Calculations on tetragonal Th₂Ti₂Sb₂O₃ (#139) with r²SCAN yield an incompressibility of 121 GPa.
Calculations on Si2H6BrCl (Cm) with r2SCAN+D4 yield an average volume per atom of 16.8 Å3/atom.
With r²SCAN, we obtain for tetragonal VIrPt₂ (#123) (non-spin-polarized) a mass density of 18.33 g/cm3, an E_coh of 6.21 eV/atom and a D(E_F) of 1.359 per eV per atom.
With r²SCAN, we obtain for cubic RhSi₂ (#225) an incompressibility of 173 GPa.
Calculations on tetragonal Rb₂ThBr₆ (#87) with r2SCAN+rVV10 yield a formation energy of -2.02 eV/atom.
Calculations on orthorhombic YScIr₄B₄ (#22) with r²SCAN yield a mass density of 11.05 g/cm3, an E_coh of 6.91 eV/atom and a D(E_F) of 0.51 per eV per atom.
Calculations on tetragonal LiYTe₂ (#141) with r2SCAN+rVV10 yield an average volume per atom of 28.6 Å3/atom.
Calculations on monoclinic Mn₃Fe₂O₆ (#12) with r2SCAN+U yield an average volume per atom of 11.1 Å3/atom.
Calculations on YFe8Si4 (I4/mmm) with r²SCAN yield a formation energy of -0.27 eV/atom.
Calculations on Hf3Sn2Se8 (R-3m) with TASK yield a calculated offset of the lowest direct gap above the band gap from the TASK meta-GGA of 0.21 eV.
With r²SCAN, we obtain for Li9BeGe2 (P6/mmm) a formation energy of -0.21 eV/atom.
With r2SCAN+U, we obtain for tetragonal PdCr₂O₄ (#141) a spin polarisation of the current along its most favourable direction of 0.0 %, a maximum altermagnetic splitting ΔE_max of 0.00 eV, an average altermagnetic spin splitting of 0.000 eV and an energy gain of the most stable altermagnetic configuration over the lowest non-altermagnetic one of -70.3 meV per magnetic atom.
With r2SCAN+U+rVV10, we obtain for rhombohedral K₂Mn₃Br₂Cl₆ (#166) (remark: the magnetic order is undecided) a largest atom-resolved magnetic moment of 4.50 Bohr magnetons, a saturation magnetic polarisation J_s of 0.00 T and a ferromagnetic stabilization energy relative to the lowest competing magnetic order of 0.0 meV per magnetic atom.
With r2SCAN+rVV10, we obtain for monoclinic SrTh₂GeSe₃ (#9) a mass density of 7.85 g/cm3, an energy relative to the most stable decomposition products of 128 meV per atom and an E_coh of 5.55 eV/atom.
With r²SCAN, we obtain for cubic perovskite BaMoO3 (Pm-3m) a largest atom-resolved magnetic moment of 0.82 Bohr magnetons, a saturation magnetic polarisation J_s of 0.00 T and a magnitude of the spin polarisation of the Fermi-level density of states of 0.0 %.
With GGA-PBE, we obtain for tetragonal TmVO₄ (#88) a mass density of 6.73 g/cm3 and an energy relative to the most stable decomposition products of 47 meV per atom.
Calculations on cubic LiZnAl₃P₄ (#215) with r2SCANh yield a calculated smallest direct gap of 2.30 eV, a mass density of 2.72 g/cm3 and an energy relative to the most stable decomposition products of 44 meV per atom.
Calculations on hexagonal LaRh₃GaGe (#187) with r²SCAN yield an average volume per atom of 17.5 Å3/atom.
With GGA-PBE, we obtain for tetragonal Sc₂ZnSi₂ (#127) a calculated band-gap energy of 0.00 eV.
With r2SCAN+U, we obtain for rhombohedral KTiF₃ (#166) a mass density of 3.19 g/cm3 and an energy relative to the most stable decomposition products of 41 meV per atom.
With r²SCAN, we obtain for cubic Lu₂PdAl (#225) a calculated band-gap energy of 0.00 eV.
Calculations on D023 TiAl₃ with GGA-PBE yield a mass density of 3.38 g/cm3, an energy relative to the most stable decomposition products of -76 meV per atom, an E_coh of 4.30 eV/atom and a D(E_F) of 0.35 per eV per atom. Experiment gives TiAl3 (D0_22, I4/mmm) a density of 3.369 g/cm³.
Calculations on rhombohedral SrCdO₂ (#166) with HSE yield a calculated smallest direct gap of 3.71 eV.
Calculations on monoclinic SnCl₂ (#8) with r2SCAN+rVV10 yield a mass density of 4.00 g/cm3, an energy relative to the most stable decomposition products of 13 meV per atom and an E_coh of 3.24 eV/atom. Measurements on SnCl2 (Pnma) find a cohesive energy of 207.9 kcal/mol (atomization energy from thermochemical data). Measurements on SnCl2 (phase not stated) find a density of 3.95 g/cm³ (orthorhombic).
With r2SCAN+U, we obtain for monoclinic FeO (#10) a largest atom-resolved magnetic moment of 3.34 Bohr magnetons, a saturation magnetic polarisation J_s of 0.00 T and a ferromagnetic stabilization energy relative to the lowest competing magnetic order of -62.5 meV per magnetic atom. Experiment gives FeO (Fm-3m) an ordered moment of 4.03 μB (for Fe, for the composition Fe₀.₉₉O, at 8 K, by neutron diffraction, on a powder).
With the learned potential PET-MAD, at its own relaxed structure and not DFT's, we obtain for monoclinic Ti₂W₃HgF₂ (#12) a volume after relaxation with a machine learning potential of 15.85 Å3/atom, a MLIP formation energy (MLIP-relaxed structures) of -1.182 eV/atom and a formation energy with respect to competing phases, with relaxations and energies from the same ML interatomic potential of 100 meV per atom.
With GGA-PBEsol, we obtain for double perovskite LiLa₂RuO₆ a net magnetic moment μ of 0.00 μ_B/atom.
With r²SCAN, we obtain for YbBe2N2 (P-3m1) a formation energy of -1.20 eV/atom.
With GGA-PBE, we obtain for tetragonal CaCl₂ (#136) a formation energy of -2.45 eV/atom. As measured, CaCl2 (Pnnm) has a formation enthalpy of -190.6 kcal/mol (291 K).
With r²SCAN, we obtain for trigonal Na₃LaAs₂ (#164) a mass density of 4.13 g/cm3, an energy relative to the most stable decomposition products of 57 meV per atom and an E_coh of 3.07 eV/atom.
Calculations on rhombohedral Na₇Mn₂Cl₈F₃ (#166) with r²SCAN yield a formation energy of -2.19 eV/atom.
With GGA-PBE, we obtain for trigonal MgTi₂H₆ (#164) an average volume per atom of 7.5 Å3/atom.